{"compound": "Zn2CdHg4STe6", "space_group": "Cm", "method": "PET-MAD-S 1.6 (machine-learned potential)", "atomic volume [A^3/atom]": 32}
{"compound": "wolframite InNbO4", "system": "+0.8% [100] uniaxial strain", "lab value": "unstrained InNbO4 (P2/c): volume 11.96 Å³/atom (diffraction)", "method": "PBEsol", "atomic volume [A^3/atom]": 12}
{"compound": "In2GaAl2N5", "space_group": "I-4m2", "method": "PBEsol", "atomic volume [A^3/atom]": 12}
{"compound": "HgSe", "space_group": "P3221", "lab value": "HgSe (F-43m): volume 28.07 Å³/atom (diffraction)", "method": "PBEsol", "atomic volume [A^3/atom]": 25}
{"compound": "Zr2W3TiC6", "space_group": "P4mm", "method": "r²SCAN", "atomic volume [A^3/atom]": 11}
{"compound": "AgAuAl", "space_group": "Amm2", "method": "EAM (force field)", "atomic volume [A^3/atom]": 17}
{"compound": "double perovskite Sr2YNbO6", "system": "at a pressure of 8 GPa", "lab value": "Sr2YNbO6 (P21/c) at ambient pressure: volume 14.05 Å³/atom (293 K, diffraction)", "method": "PBEsol", "atomic volume [A^3/atom]": 13}
{"compound": "SnGeSSe", "space_group": "Pm", "method": "r2SCAN+rVV10", "atomic volume [A^3/atom]": 24}
{"compound": "OsGaO4", "space_group": "P21/c", "method": "PBEsol", "atomic volume [A^3/atom]": 10}
{"compound": "Pd9CuSn2", "space_group": "P4/mmm", "system": "+1% [110] uniaxial strain", "method": "PET-OMat-S (machine-learned potential)", "atomic volume [A^3/atom]": 16}
{"compound": "Ca5Bi2O2", "space_group": "P4/mmm", "method": "TPSSh", "atomic volume [A^3/atom]": 24}
{"compound": "CsScCdF6", "space_group": "P312", "method": "SevenNet-0 (machine-learned potential)", "atomic volume [A^3/atom]": 21}